compound, symmetry, system, functional, remark, largest spin moment on one atom [μB], measured
gamma-dinickel orthosilicate, -, -, WC, -, 1.591, "Ni2SiO4 (Pnma): ordered moment 2.08 μB (for Ni, 2 K, neutron powder diffraction)"
NiB₂VO₆, "R3̄, No. 148", -, r2SCAN, not the ground state, 1.653, -
copper metagermanate, "C2/m, No. 12", -, r2SCAN+D3(BJ), not the ground state, 0.690, -
RhMnSe₄, "P2/m, No. 10", -, HSE06, -, 3.714, -
CsTbS₂, "R3̄m, No. 166", -, TASK, -, 5.800, -
vanadyl molybdate, "P4/n, No. 85", -, mBJ, -, 0.945, "ordered moment 0.41 μB (for V, 2 K, neutron powder diffraction)"
potassium tetrachloridoferrate(III), "P2₁/c, No. 14", "(001) surface, 14.6 Å thick layer", LDA, -, 3.852, -
GdO₂, "C2/m, No. 12", -, r2SCAN, -, 6.916, -
Y₂V₂O₇, "Fd3̄m, No. 227", -, HISS, -, 0.890, -
Ru₂CoNi₂Al₅, "P4/mmm, No. 123", "Mo substituting for Ru (Mo_Ru), 1 of 8 replaced", r2SCAN, doubtful, 1.409, -
K₂FeO₆I, "Fm3̄m, No. 225", -, rVV10, not the ground state, 3.894, -
BaV₃O₈, "R3̄, No. 148", -, HSE06, doubtful: the cell isn't fully relaxed, 0.843, -